Calculated properties

GdAuF6 (space group R-3) | PBEsol+U | largest local spin magnetic moment μ$_{spin}$ 6.841 μB
Br$_{4}$O$_{4}$Sc$_{3}$V (space group Fmm2) | DD-RSH-CAM | largest local spin magnetic moment μ$_{spin}$ 1.702 μB
rhombohedral FeLaO$_{3}$ (space group R$\bar{3}$c), biaxially strained by +1.2% in the (0001) plane | HSE06 hybrid DFT | largest local spin magnetic moment μ$_{spin}$ 4.197 μB; vs experiment: unstrained FeLaO3 (orthorhombic perovskite, Pnma): ordered moment = 4.6 μB (for Fe)
GeNiO$_{3}$ (space group R3c), same cell size and shape as NiSnO$_{3}$ | HSE06 hybrid DFT | largest local spin magnetic moment μ$_{spin}$ 1.763 μB
Ba$_{2}$MnO$_{6}$Te (space group Fm$\bar{3}$m), biaxially strained by -1.5% in the (001) plane | r2SCAN meta-GGA (remark: not the ground state) | largest local spin magnetic moment μ$_{spin}$ 4.308 μB | E$_{strain}$ 4.106 meV atom⁻¹ | average in-plane stress (σ$_{xx}$ + σ$_{yy}$)/2 (tensile > 0) -3.268 GPa; vs experiment: unstrained Ba2MnO6Te (Fm-3m): ordered moment = 4.34 μB (for Mn, 2.1 K, neutron powder diffraction)
CuF$_{6}$Ge (space group P$\bar{1}$), biaxially strained by -0.5% in the (001) plane | MS-B86bl | largest local spin magnetic moment μ$_{spin}$ 0.808 μB
C$_{2}$N$_{2}$NiSSe (space group Cm), +3% uniaxial deformation along [010] | r2SCAN meta-GGA | largest local spin magnetic moment μ$_{spin}$ 1.469 μB
Ir3WO8 (space group Immm) | HSE12 | largest local spin magnetic moment μ$_{spin}$ 0.371 μB
MnSe$_{4}$SnTl$_{2}$ (space group I$\bar{4}$2m), same cell size and shape as Tl$_{2}$MnSnTe$_{4}$ | CAM-B3LYP (remark: doubtful: the result may have an error that comes from the set-up or the analysis) | largest local spin magnetic moment μ$_{spin}$ 4.632 μB
HI$_{2}$Nd (space group P6$_{3}$/mmc), under +2.25% shear between [11$\bar{2}$0] and [0001] | r²SCAN+D3(BJ) (remark: doubtful: the cell isn't fully relaxed) | largest local spin magnetic moment μ$_{spin}$ 2.944 μB | E$_{strain}$ -16.16 meV atom⁻¹ | τ$_{shear}$ 0.150 GPa
F$_{6}$LiRu (space group P312) | DFT-LDA | largest local spin magnetic moment μ$_{spin}$ 1.483 μB
Cl$_{6}$CrCsNa (space group P312), same cell size and shape as CsNaMoCl$_{6}$ | r2SCAN meta-GGA | largest local spin magnetic moment μ$_{spin}$ 2.275 μB
InFeF6 (space group P-1), -1.5% uniaxial strain along [11-20] | PBEsol0 | largest local spin magnetic moment μ$_{spin}$ 4.266 μB
Br$_{2}$Cl$_{4}$MnRb$_{2}$ (space group I4/mmm) | RS-DDH | largest local spin magnetic moment μ$_{spin}$ 3.340 μB
Cs2MoOF5 (space group I4mm) | DD-r²SCANH | largest local spin magnetic moment μ$_{spin}$ 0.568 μB
Ba$_{2}$LaO$_{6}$Ru (space group R$\bar{3}$), +1.5% biaxial strain in (0001), no Poisson relaxation | HISS (remark: not the ground state) | largest local spin magnetic moment μ$_{spin}$ 1.998 μB | E$_{strain}$ 6.831 meV atom⁻¹ | average in-plane stress (σ$_{xx}$ + σ$_{yy}$)/2 (tensile > 0) 4.563 GPa; vs experiment: unstrained Ba2LaO6Ru (P-1): ordered moment = 1.96 μB (powder, for Ru, neutron diffraction)
BrFeNaO$_{6}$ (space group P312) | HSE06 hybrid DFT | largest local spin magnetic moment μ$_{spin}$ 1.831 μB
MnTa2O6 (space group C2/m) | PBEsol+SOC | largest local spin magnetic moment μ$_{spin}$ 4.474 μB | maximum absolute m$_{orb}$ over all atomic sites 0.005 μB
Br$_{6}$Li$_{2}$Re (space group R$\bar{3}$) | HSE06 hybrid DFT (remark: not the ground state) | largest local spin magnetic moment μ$_{spin}$ 2.285 μB
Cd$_{2}$Mn$_{2}$SSe$_{3}$ (space group R3m) | HSE06 hybrid DFT (remark: not the ground state) | largest local spin magnetic moment μ$_{spin}$ 4.656 μB
TaIrCoAl (space group R3m), -1% biaxial strain in the (110) plane | DFT-LDA | largest local spin magnetic moment μ$_{spin}$ 1.109 μB
VTe2 (space group P-6m2) | rVV10 | largest local spin magnetic moment μ$_{spin}$ 1.026 μB
stannite Cu$_{2}$MnSe$_{4}$Sn, +2% biaxial strain in (001), no Poisson relaxation | HSE06 hybrid DFT | largest local spin magnetic moment μ$_{spin}$ 4.590 μB | E$_{strain}$ 7.108 meV atom⁻¹ | average in-plane stress (σ$_{xx}$ + σ$_{yy}$)/2 (tensile > 0) 2.263 GPa
LaEr2Ga (space group P4/mmm) | r²SCAN+SOC | largest local spin magnetic moment μ$_{spin}$ 2.743 μB | maximum absolute m$_{orb}$ over all atomic sites 1.057 μB